Simulation summary

1. RuCo8 (I4/mmm): r²SCAN volume 11.3 Å³/atom
2. Sr3PbS4 (Pm-3m): r²SCAN volume 27.4 Å³/atom
3. ZrScAu2 (P4mm): HSE volume 19.9 Å³/atom
4. Cd2Hg4STe5 (P3m1), +0.5% uniaxial strain along [1-100]: GGA-PBEsol volume 32.8 Å³/atom
5. YNi2GeAs (Fmm2): GGA-PBEsol volume 15.5 Å³/atom
6. Sr4As2N (I4/mmm): GGA-PBEsol volume 27.4 Å³/atom
7. PbHfO3 (Ima2): MACE-MPA-0 (machine-learned potential) volume 15.8 Å³/atom; vs experiment: PbHfO3 (Pbam): volume = 14.10 Å³/atom (100 K, diffraction)
8. SrBi2HfO6 (R3): HISS volume 16.1 Å³/atom
9. MgSc3Ag2 (P4/mmm): HSE volume 21.3 Å³/atom
10. K2HSCl (P21/m): PET-MAD-S 1.6 (machine-learned potential) volume 26.4 Å³/atom
11. K3NaTe2 (P-4m2): GGA-PBEsol volume 41.3 Å³/atom
12. Cd3Mg3S4Se2 (P3m1): MACE-MPA-0 (machine-learned potential) volume 26.1 Å³/atom
13. Ag2CdSiSTe3 (Cm): GGA-PBEsol volume 27.9 Å³/atom
14. W2IrNi (Pmm2): GGA-PBEsol volume 13.9 Å³/atom
15. Y6WO12 (R-3): r²SCAN volume 13.5 Å³/atom; vs experiment: volume = 13.45 Å³/atom (diffraction)
16. Li2Cu3Ni3 (Fmmm): HSE volume 11.3 Å³/atom
17. stannite Cu2CdSiTe4: vdW-DF-C09 volume 27.7 Å³/atom
18. W2Ru5Ag (Amm2): GGA-PBEsol volume 14.1 Å³/atom
19. BaCaAg4Sn4 (Cmmm): MACE-MPA-0 (machine-learned potential) volume 26.4 Å³/atom
20. MoNi5 (P-62m): HSE volume 11.1 Å³/atom
21. In4GaPAs4 (R3m): PET-OMat-S (machine-learned potential) volume 27.8 Å³/atom
22. BaPb2SnTe4 (P4/mmm): r²SCAN volume 36.8 Å³/atom
23. Zr3Ga (P63/mmc): r²SCAN+rVV10 volume 20.4 Å³/atom
24. beta-silicon nitride: TM volume 10.4 Å³/atom; vs experiment: volume = 10.40 Å³/atom (295 K, diffraction)
25. Be2Mg3Se5 (R3m): MACE-MPA-0 (machine-learned potential) volume 23.1 Å³/atom
26. Ba2SrSnSe3S (Pm): HSE volume 32.1 Å³/atom
27. Nb3Mo2Co (P4/mmm): r²SCAN+rVV10 volume 15.8 Å³/atom
28. BaSiF (R-3m): vdW-DF3-opt2 volume 23.0 Å³/atom
29. InGa3N4 (I-42m): PET-OMAD-S (machine-learned potential) volume 12.3 Å³/atom
30. Ca2C3 (C2/m): r²SCAN volume 14.6 Å³/atom
31. Ge2Te3 (R-3m): vdW-DF3-opt1 volume 26.9 Å³/atom
32. La2TlTe (Cmcm): r²SCAN+D4 volume 33.5 Å³/atom